1. SrLaIrH6Te in P2/m, (110) surface: DFT-r2SCAN ionization energy 5.24 eV
2. rhombohedral NiSiF6 in R-3, No. 148, (01-12) surface: r²SCAN+U+rVV10 ionization energy 9.79 eV
3. orthorhombic Ba2AgO3 (barium silver oxide) in Immm, No. 71, (110) surface: r²SCAN+rVV10 ionization energy 3.90 eV
4. BiAlTeO6 in Pna21, (110) surface: DFT-r2SCAN ionization energy 6.08 eV
5. monoclinic TlScW2O8 (thallium scandium tungsten oxide) in C2/c, No. 15, (110) surface: DFT-r2SCAN ionization energy 7.60 eV
6. orthorhombic CdAlSbTe in Pmn21, No. 31, (010) surface: r²SCAN+rVV10 ionization energy 5.00 eV
7. ramsdellite TiO2 in Pnma, No. 62, (001) surface: DFT-r2SCAN ionization energy 7.89 eV; vs lab value: TiO2 (P42/mnm): ionisation energy = 7.57 eV (single crystal, (001) face, UPS work function plus XPS valence-band edge)
8. cubic Cu3Ti2Ta2O12 (copper titanium tantalum oxide) in Pn-3, No. 201, (100) surface: r²SCAN+U ionization energy 6.60 eV